MnCu3Al6(11-20) in P3m1, No. 156 (4.1 Å film) was studied in HSE12s, where its work function equals 4.4 eV.

Y3AsS2(11-20) in P-3m1, No. 164 (3.9 Å film) was studied in HSE12, where its work function equals 2.7 eV.

Ca3Mg2In2(010) in Immm, No. 71 (10.0 Å film) was studied in HSE12s, where its work function equals 3.5 eV.

In4GeS3(100) in Pmmn, No. 59 (11.1 Å film) was studied in HISS (remark: doubtful: this k-mesh is coarse for a metal), where its work function equals 3.7 eV.

Within optB88-vdW, the (110) surface of MgRuNiAl in F-43m (4.2 Å film) is found to have a work function of 3.7 eV.

Within HSE06 hybrid DFT, the (001) surface of Ti2NbAl9 in Immm (5.7 Å film) is found to have a work function of 4.4 eV.

Within DFT-LDA, Ir2Si(100) in Pnma, No. 62 (13.1 Å film) is found to have a work function of 5.2 eV.

A two-dimensional (2D) nanosheet of NbSiSe in P4/nmm, No. 129 (2 layers) was studied in rVV10, where its work function equals 4.7 eV.

SrPd2P4(100) in I4/mmm, No. 139 (13.8 Å film) was studied in r2SCAN meta-GGA, where its work function equals 4.3 eV.

Pt4Si(100) in P4/nmm, No. 129 (5.9 Å film) was studied in HSEsol, where its work function equals 5.4 eV.

A thin film exposing the (11-20) face of sodium titanium disulfide (about 10 Å thick, with K for the outermost Na) was studied in HSE06 hybrid DFT, where its work function equals 2.9 eV.

Within DFT (PBEsol), the (110) surface of Sn5Te6 in C2/m (12.4 Å film) is found to have a work function of 4.6 eV.

A two-dimensional (2D) nanosheet of titanium ditelluride in P63mc, No. 186 (4 layers) was studied in rVV10 (remark: doubtful: the result may have an error that comes from the set-up or the analysis), where its work function equals 5.1 eV. When TiTe2 (1T-CdI2 type, P-3m1) is measured, the work function is 5.5 eV ((001) face, very-low-energy electron diffraction).

Ni2In-type FeNiGe(11-20) (8.0 Å film) was studied in r2SCAN meta-GGA (remark: not the ground state), where its work function equals 4.8 eV.

Within HSE06 hybrid DFT, Pd5Ag2(001) in C2/c, No. 15 (3.6 Å film) is found to have a work function of 4.6 eV.

Within SOGGA, Pt2CuAl(100) in I4/mmm, No. 139 (9.9 Å film) is found to have a work function of 4.9 eV.

Sc4Ru2ZnGa(11-20) in R-3m, No. 166 (11.4 Å film) was studied in SOGGA, where its work function equals 3.7 eV.

Within SCAN+rVV10, MgAgCu2(100) in I4/mmm, No. 139 (9.6 Å film) (remark: doubtful: the k-mesh, or the interpolation on it, may be too coarse) is found to have a work function of 4.0 eV.

Within WC, a (10-10) film of Pd2Ga2Al (about 11 Å thick (on the ordered crystal's own axes), with Tl for the outermost Ga) is found to have a work function of 4.1 eV.

RuPtNi2(110) in P4/mmm, No. 123 (5.6 Å film) was studied in HSE06 hybrid DFT, where its work function equals 4.9 eV.

W4Mo2C3(010) in Cm, No. 8 (13.5 Å film) was studied in DFT (PBEsol), where its work function equals 4.6 eV.

Zr2Rh2Au(100) in P4/mbm, No. 127 (11.0 Å film) was studied in DFT (PBEsol) (remark: doubtful: the cells may differ in a second way, such as a distortion that only some of them made, so their differences needn't come from the stated change), where its work function equals 3.8 eV.

Within vdW-DF3-opt2, In8Se(110) in I4/mmm, No. 139 (16.0 Å film) is found to have a work function of 3.9 eV.

The (11-20) surface of BaSrPdAl in R3m (4.4 Å film) was studied in v2-sregTM, where its work function equals 2.5 eV.